DFT results

Task: estimate the MACE-MPA-0 (machine-learned potential) result for KSb2 in Fd-3m, cubic.
Answer: cell volume per atom 32.3 A^3/atom

Task: estimate the DFT-PBEsol result for Zr3Si3N8 in R3, rhombohedral.
Answer: cell volume per atom 11.7 A^3/atom

Task: estimate the DFT-r2SCAN result for TiHfN in Pmn2_1, orthorhombic (-1.6% [010] uniaxial strain).
Answer: N(E) within ~0.2 eV of EF 0.440 states/eV per atom, elastic strain energy 1.194 meV/atom and σ (uniaxial, tension positive) -1.313 GPa

Task: estimate the DFT (LDA) result for CsCl-type CsF.
Answer: cell volume per atom 21.6 A^3/atom
When CsF (Fm-3m) is measured, the volume is 27.11 Å³/atom (diffraction).

Q: What does PET-OMat-S (machine-learned potential) give for VBe12 in I4/mmm, tetragonal (-0.5% biaxial strain parallel to (001))?
A: The cell volume per atom is 8.2 A^3/atom.

Q: What does RPBE+D3+SOC give for Al2GaAs3 in P-3m1, trigonal?
A: The N(E) within ~0.4 eV of EF is 0.417 states/eV per atom.

Task: estimate the PBE0 result for Cu2ZnTiS4 in Pmn21.
Answer: calculated lowest direct bandgap 2.611 eV

Task: estimate the DFT-PBE result for YAg3Br6 in Fm-3m, cubic (remark: doubtful: the gap is so narrow that the bands may be inverted).
Answer: hole conductivity effective mass (directional harmonic mean) 0.611 m0

Q: What does PET-OMAD-S (machine-learned potential) give for CuAg3Cl4 in R-3m, rhombohedral?
A: The cell volume per atom is 18.9 A^3/atom.

Q: What does PW91 give for AlTlH4 in I4/mcm, tetragonal?
A: The cell volume per atom is 12.0 A^3/atom.

Task: estimate the PET-OMat-S+D3(BJ) (machine-learned potential) result for AsTaCl8 in P2, monoclinic.
Answer: lowest zone-centre optic mode frequency (negative when imaginary) -39.55 cm-1

Q: What does DFT-PBEsol give for LaPt4In in F-43m (+1% biaxial strain in the (001) plane)?
A: The N(E) within ~0.2 eV of EF is 0.472 states/eV per atom, the elastic strain energy is 2.320 meV/atom and the mean in-plane stress (negative in compression) is 1.966 GPa.

Task: estimate the DFT-r2SCAN result for W6Mo in R-3 (+4.5% biaxial strain in the (0001) plane).
Answer: elastic strain energy 105.2 meV/atom and mean in-plane stress (negative in compression) 22.26 GPa

Q: What does DFT-PBE give for Co6FeMn in Fm-3m, cubic?
A: The cell volume per atom is 11.1 A^3/atom.

Task: estimate the DFT-r2SCAN result for ordered Ta0.5Nb0.5Ga3 in P4/mmm, tetragonal (+1.5% biaxial strain parallel to (001)).
Answer: N(E) within ~0.2 eV of EF 0.139 states/eV per atom, elastic strain energy 6.750 meV/atom and mean in-plane stress (negative in compression) 4.680 GPa

Q: What does DFT-PBE give for SnHfSr2O6 in P4/mmm, tetragonal?
A: The calculated band gap is 2.48 eV.